Computed values

According to DFT (PBEsol), orthorhombic GaN₃Sc₂ (Immm, orthorhombic) has a V/N of 10.7 Å3/atom. According to DFT (PBEsol), InGaAl2Se6 (R3) (+2% uniaxial strain along [11-20]) has a V/N of 21.9 Å3/atom. According to r2SCAN meta-GGA, triclinic ordered Rb₀.₅K₀.₅AsF₆ (P1̄, triclinic) has a V/N of 14.4 Å3/atom. According to MACE-MPA-0 (machine-learned potential), tetragonal ordered TiGa₀.₅Al₀.₅ (P4/mmm, tetragonal) has a V/N of 15.9 Å3/atom. According to SevenNet-0 (machine-learned potential), orthorhombic ordered In₀.₅Ga₀.₅P₀.₅Sb₀.₅ (Pmn2₁, orthorhombic) has a V/N of 27.5 Å3/atom. According to DFT (PBEsol), trigonal CoMnNi (P3m1, trigonal) (-3% biaxial strain in the (0001) plane) has a V/N of 9.7 Å3/atom. At the PET-OMAD-S (machine-learned potential) level, monoclinic ordered Sc₂Se₁.₅Te₁.₅ (C2, monoclinic) shows a V/N of 25.3 Å3/atom. According to PET-OMAD-S (machine-learned potential), rhombohedral ordered Hf₀.₇₅Zr₀.₂₅Mo₂ (R3m, rhombohedral) has a V/N of 17.6 Å3/atom. At the PBE+D3 level, In2GaSeS3 (P3m1) (at 6 GPa) shows a V/N of 22.4 Å3/atom. At the r2SCAN+D3(BJ) level, trigonal Se (P3₂21, trigonal) (+1% biaxial strain in the (0001) plane) shows a V/N of 27.4 Å3/atom. Experiment gives unstrained Se (P3121) a volume of 26.10 Å³/atom (diffraction). According to DFT (PBEsol), monoclinic TaW₄ (C2/m, monoclinic) has a V/N of 16.0 Å3/atom. At the MACE-MPA-0+D3(BJ) (machine-learned potential) level, trigonal H₂O₆Sb₂Ti (P3̄m1, trigonal) shows a V/N of 15.4 Å3/atom. At the PET-OMAD-S (machine-learned potential) level, hexagonal Al₆CuRh (P6̄m2, hexagonal) (at 2.5 GPa) shows a V/N of 14.9 Å3/atom. At the r2SCAN meta-GGA level, trigonal ordered HgS₀.₅Se₀.₅ (P3m1, trigonal) (+1.2% biaxial strain in the (0001) plane) shows a V/N of 28.3 Å3/atom. At the DFT (PBE) level, tetragonal Ba₂O₆SnTi (P4/mmm, tetragonal) shows a V/N of 13.9 Å3/atom. According to Tersoff (force field), SiC (Imm2) has a V/N of 10.7 Å3/atom. Measurements on SiC (24-layer polytype, R3m) find a volume of 10.37 Å³/atom (diffraction).